We ran LDA on Lu3InGaN5 (space group R3m) and found that its orientationally averaged effective hole mass (harmonic average) is 0.630 m_0. When β-quartz SiO₂ (at a pressure of 2.5 GPa) is calculated with LDA, the computed direct band gap is 7.199 eV. Experimentally, SiO2 (P42/mnm) at ambient pressure has an optical gap of 8.75 eV (single crystal, 290 K, optical absorption threshold). We ran PBE+D3(BJ) on monoclinic AgP₂SbSe₆ (space group C2) and found that its formation energy from the elements is -0.12 eV per atom. When rhombohedral GaZnInO₄ (space group R3m) is calculated with GGA-PBEsol, the V/N is 11.6 Å³/atom. When orthorhombic SnGeO₄ (space group Pnc2) (biaxial ε∥ = +3%, (001) plane) is calculated with GGA-PBEsol, the strain energy is 20.38 meV/atom and the mean in-plane normal stress in the tension-positive convention is 10.38 GPa. When hexagonal Li₂Pt (space group P6₃/mmc) is calculated with GGA-PBEsol, the mass per unit volume is 8.776 g/cm³, the average nearest-neighbor distance is 2.478 Å, the lattice constant a is 4.257 Å, the cell length c is 5.038 Å and the avg. 1NN shell distance (Li site) is 2.680 Å. When orthorhombic CuAuTe (space group Cmcm) is calculated with GGA-PBEsol, the lattice constant a is 4.346 Å, the mass per unit volume is 9.979 g/cm³ and the average nearest-neighbor distance is 2.574 Å. We ran GGA-PBEsol on monoclinic HfZr₃Ti₂N₆ (space group Cm) (biaxial ε∥ = +1%, (001) plane) and found that its V/N is 11.1 Å³/atom.